3R-NbS2 by rVV10 (remark: without LO-TO splitting) => ω_max(Γ) 369 cm⁻¹ [lab value: highest zone-centre phonon 450 cm⁻¹ (3-layer polytype, Raman spectroscopy)]
ordered In0.8Al0.2N (Imm2, No. 44), +2.4% uniaxial strain along [010] by GFN1-xTB (tight binding) (remark: without LO-TO splitting) => ω_max(Γ) 469 cm⁻¹
Sc3ZnS (Pm-3m) by r2SCAN (remark: without LO-TO splitting) => ω_max(Γ) 532 cm⁻¹
epsilon-InSe (P-6m2, No. 187), +2.25% shear strain between [1-100] and [0001] by LDA (remark: without LO-TO splitting) => ω_max(Γ) 231 cm⁻¹ [lab value: unstrained InSe (P-6m2): highest zone-centre phonon 226 cm⁻¹ (Raman scattering)]
HRhS2 (Pmn21, No. 31), -1% biaxial strain in the (010) plane by rVV10 (remark: without LO-TO splitting) => ω_max(Γ) 2494 cm⁻¹
HfZr3C2N2 (Cmmm, No. 65) by PBEsol (remark: without LO-TO splitting) => ω_max(Γ) 663 cm⁻¹
HfSiC2 (Pmc21, No. 26), -1.2% biaxial strain in the (001) plane by PBEsol (remark: without LO-TO splitting) => ω_max(Γ) 861 cm⁻¹
monoclinic WO3 (P21/c, No. 14) by PBEsol (remark: doubtful: the cells may differ in a second way, such as a distortion that only some of them made, so their differences needn't come from the stated change; without LO-TO splitting) => ω_max(Γ) 1064 cm⁻¹